Calculated properties

HSE gives orthorhombic iron monoboride (FeB) (Cmcm, #63) (remark: doubtful: the run may have ended in a false, metastable or unconverged electronic or spin state; without LO-TO splitting) a top zone-centre optical mode of 832 1/cm.
GGA-PBEsol gives orthorhombic intermetallic RbIn2 (Imma, #74) (remark: without LO-TO splitting) a top zone-centre optical mode of 119 1/cm.
Stillinger-Weber (force field) predicts that monoclinic ordered Cd0.6Zn0.4S0.2Te0.8 (Cm, #8) (-3.6% biaxial strain parallel to (010)) (remark: without LO-TO splitting) has a top zone-centre optical mode of 415 1/cm.
MACE-MPA-0 (machine-learned potential) predicts that rhombohedral intermetallic SrCaPt3Zn (R3m, #160) (+0.75% uniaxial strain parallel to [1-100]) (remark: without LO-TO splitting) has a top zone-centre optical mode of 201 1/cm.
GGA-PBEsol predicts that orthorhombic GeO8Si2Ti (Immm, #71) (-1.6% biaxial strain parallel to (001)) (remark: without LO-TO splitting) has a top zone-centre optical mode of 906 1/cm.
PET-OMat-S (machine-learned potential) gives C15 TaV2 (Fd-3m) (remark: without LO-TO splitting) a top zone-centre optical mode of 348 1/cm.
GFN1-xTB (tight binding) gives Co3Si (P63/mmc) (+1.2% uniaxial strain along [0001]) (remark: without LO-TO splitting) a top zone-centre optical mode of 383 1/cm.
r²SCAN predicts that monoclinic As2BiCd2SbSn2 (C2, #5) (at p = 0.5 GPa) (remark: without LO-TO splitting) has a top zone-centre optical mode of 205 1/cm.
r²SCAN predicts that rhombohedral scandium zinc aluminum oxide (ScZn3AlO6) (R3m, #160) (remark: without LO-TO splitting) has a top zone-centre optical mode of 710 1/cm.
GGA-PBEsol gives tetragonal ordered BeMg0.5Hg0.5Se2 (I-4, #82) (at the lattice parameters of Be2CdHgSe4) (remark: without LO-TO splitting) a top zone-centre optical mode of 496 1/cm.
r²SCAN predicts that tetragonal niobium nickel silicide (NbNi2Si2) (I4/mmm, #139) (remark: without LO-TO splitting) has a top zone-centre optical mode of 549 1/cm.
rVV10 predicts that monoclinic ordered W0.75Mo0.25SO (Pm, #6) (-3% uniaxial strain parallel to [100]) (remark: without LO-TO splitting) has a top zone-centre optical mode of 619 1/cm.
PET-OMAD-S (machine-learned potential) gives rhombohedral intermetallic Ca2Pt3Zn (R-3m, #166) (remark: without LO-TO splitting) a top zone-centre optical mode of 247 1/cm.
PET-OMat-S (machine-learned potential) predicts that wurtzite indium antimonide (+3.6% shear deformation between [1-100] and [0001]) (remark: without LO-TO splitting) has a top zone-centre optical mode of 164 1/cm. Experimentally, unstrained InSb (F-43m) has a highest zone-centre phonon of 184.8 cm⁻¹.
GGA-PBEsol gives orthorhombic indium gallium phosphide (InGa2P3) (C2221, #20) (remark: without LO-TO splitting) a top zone-centre optical mode of 374 1/cm.
HSE predicts that monoclinic Br2ClHRb4 (P2/m, #10) (-3% uniaxial strain parallel to [001]) (remark: without LO-TO splitting) has a top zone-centre optical mode of 456 1/cm.
GGA-PBEsol predicts that orthorhombic scandium titanium nitride (Sc2TiN3) (Immm, #71) (remark: without LO-TO splitting) has a top zone-centre optical mode of 592 1/cm.
HSE12s gives cubic trinickel silicide (Ni3Si) (Pm-3m, #221) (remark: without LO-TO splitting) a top zone-centre optical mode of 334 1/cm.
GGA-PBEsol gives orthorhombic ordered Hf2Nb2In0.5Ga0.5 (Cmmm, #65) (remark: without LO-TO splitting) a top zone-centre optical mode of 223 1/cm.
r²SCAN predicts that tetragonal intermetallic AgCuAl4 (P4/mcc, #124) (remark: without LO-TO splitting) has a top zone-centre optical mode of 314 1/cm.
r²SCAN predicts that CsKBr2 (R-3m) (remark: without LO-TO splitting) has a top zone-centre optical mode of 118 1/cm.
SevenNet-l3i5 (machine-learned potential) predicts that trigonal intermetallic V2Os (P-3m1, #164) (remark: without LO-TO splitting) has a top zone-centre optical mode of 234 1/cm.
GGA-PBEsol predicts that ZnO (F-43m) (-2.4% uniaxial strain along [110], other dimensions held) (remark: without LO-TO splitting) has a top zone-centre optical mode of 410 1/cm. In the lab, unstrained ZnO (P63mc) shows a highest zone-centre phonon of 551.7 cm⁻¹ (single crystal, 10 K, inelastic neutron scattering).
BEEF-vdW predicts that TaRu2Al (Fm-3m) (on the lattice of TaCo2Al) (remark: without LO-TO splitting) has a top zone-centre optical mode of 363 1/cm.
MACE-MPA-0 (machine-learned potential) predicts that A15 Nb3Rh (+1% biaxial strain parallel to (111)) (remark: without LO-TO splitting) has a top zone-centre optical mode of 244 1/cm.
rVV10 gives trigonal FRuSe (P3m1, #156) (remark: without LO-TO splitting) a top zone-centre optical mode of 332 1/cm.
r²SCAN predicts that cubic barium indium bismuth oxide (Ba2InBiO6) (Fm-3m, #225) (remark: without LO-TO splitting) has a top zone-centre optical mode of 696 1/cm.
GGA-PBEsol gives monoclinic ordered Hg0.25Zn0.75S (Cm, #8) (remark: without LO-TO splitting) a top zone-centre optical mode of 331 1/cm.
HSE predicts that tetragonal intermetallic Mg4AlSn (P4/mmm, #123) (remark: without LO-TO splitting) has a top zone-centre optical mode of 269 1/cm.
PET-OMat-S (machine-learned potential) predicts that rhombohedral barium titanium phosphide (BaTiP2) (R-3m, #166) (at the lattice parameters of BaZrP2) (remark: without LO-TO splitting) has a top zone-centre optical mode of 262 1/cm.
r²SCAN gives In2GaP3 (Cmc21) (remark: without LO-TO splitting) a top zone-centre optical mode of 363 1/cm.
SevenNet-l3i5+D3(BJ) (machine-learned potential) predicts that Cd5SSe4 (R3m) (remark: without LO-TO splitting) has a top zone-centre optical mode of 262 1/cm.